Computed values

Compound & Symmetry & System & lab value & Functional & Remark & Result \\
\hline
SnPtS$_2$Se$_2$ & - & free-standing 2D crystal & - & r2SCAN & doubtful & ionisation energy 5.7 eV \\
triclinic AgC$_2$N$_2$H$_4$S & #2 & neutral H-site vacancy (site 1 of 4), 60-atom cell & - & HSE06 & - & calculated widest DOS gap near the Fermi level E$_F$ 2.624 eV; calculated gap between the highest occupied and lowest unoccupied levels 1.667 eV; net spin magnetisation per cell 1 μ_B; maximum site-projected spin moment 0.267 μ_B \\
orthorhombic BaVO$_3$Cl & #62 & F dopant on an O site (2-fold site), 1 in 24 & - & r²SCAN+D3(BJ)-ATM & - & net spin magnetisation per cell 1 μ_B; maximum site-projected spin moment 0.784 μ_B \\
tetragonal TaRhNiZn & #119 & Ti dopant on a Ta site, 1 in 8 & - & HISS & doubtful: the average over energy may be far from the value at the Fermi level itself, and can even change the other way & N(E) within ~0.4 eV of E$_F$ 0.166 states/eV per atom \\
InSbTe3 & Pnma & sheet, 1 layer & - & r²SCAN+D3(BJ) & - & ionisation energy 5.0 eV \\
hexagonal PtPd & #187 & (11$\bar{2}$0)-oriented surface, 12.2 Å film & - & PBEsol & - & specific surface energy 2.1 J/m^2 \\
As2Se3 & C2/m & - & a = 13.37, b = 3.73, c = 9.31 Å (powder, diffraction, on the paper's own axes) & r²SCAN+rVV10 & - & unit cell dimension a 13.69 Å; cell parameter along the b axis 3.735 Å; lattice parameter c 9.491 Å \\
double perovskite Ba$_2$NiOsO$_6$ & - & - & ordered moment 2.13 μB (for Ni, 5 K, neutron powder diffraction in 45 kOe) & MS1 & - & N(E) within ~0.4 eV of E$_F$ 0.358 states/eV per atom; near-E$_F$ spin polarization 92.53 %; maximum site-projected spin moment 1.740 μ_B \\